We ran r²SCAN on CePtH in Cmcm and found that its volume per atom is 17 Å3/atom. When CaHgGa₂Br₈ in R3̄ is calculated with r²SCAN+rVV10, the volume per atom is 32 Å3/atom. When alumina in Pm is calculated with r²SCAN, the volume per atom is 11 Å3/atom. As measured, Al2O3 (R-3c) has a volume of 8.49 Å³/atom (298 K, diffraction). When CaRhZnGe₂ in I4̄m2 is calculated with r²SCAN, the volume per atom is 18 Å3/atom. When BaNi₂Sn₂O₇ in I4/mmm is calculated with r²SCAN+U, the volume per atom is 12 Å3/atom. We ran r²SCAN on Hf₂RhIr in Cmcm and found that its volume per atom is 18 Å3/atom. We ran r²SCAN+U on Y₂NiPtO₆ in P2₁/c and found that its volume per atom is 11 Å3/atom. When Au₈AlGe₂ in Immm is calculated with r²SCAN, the volume per atom is 18 Å3/atom. We ran r²SCAN on PtAuZn₂ in Pmm2 and found that its volume per atom is 15 Å3/atom. We ran r²SCAN on Sc₃ZrCu₂ in P4mm and found that its volume per atom is 19 Å3/atom. When Pd₉AgZn₂ in P4/mmm is calculated with r²SCAN, the volume per atom is 15 Å3/atom. When RbSrAlF6 in Imma is calculated with r²SCAN, the volume per atom is 16 Å3/atom. We ran r²SCAN on Zr₂PtGe₂ in C2/m and found that its volume per atom is 18 Å3/atom. When PdAg₆Au in P4/mmm is calculated with r²SCAN, the volume per atom is 17 Å3/atom. We ran r²SCAN on La3AuAl3Ge2 in P-62m and found that its volume per atom is 23 Å3/atom. When Hf₂CoIr in P4/mmm is calculated with r²SCAN, the volume per atom is 17 Å3/atom. When La₃AlGe in C2/m is calculated with r²SCAN, the volume per atom is 31 Å3/atom. We ran r²SCAN on Rh2Pt5 in C2/m and found that its volume per atom is 15 Å3/atom. We ran r²SCAN on Ti4AsN3 in P63/mmc and found that its volume per atom is 11 Å3/atom. When SrAgZnGe₂ in I4̄m2 is calculated with r²SCAN, the volume per atom is 21 Å3/atom. When Zr₄Ti₂Ga₃N₃ in C2/c is calculated with r²SCAN, the volume per atom is 15 Å3/atom. We ran r²SCAN on ScCuSi in P63/mmc and found that its volume per atom is 16 Å3/atom. We ran r²SCAN on NaEu₃Ti₄O₁₂ in Pm and found that its volume per atom is 12 Å3/atom. When KNpF₆ in R3̄m is calculated with r²SCAN+U, the volume per atom is 26 Å3/atom.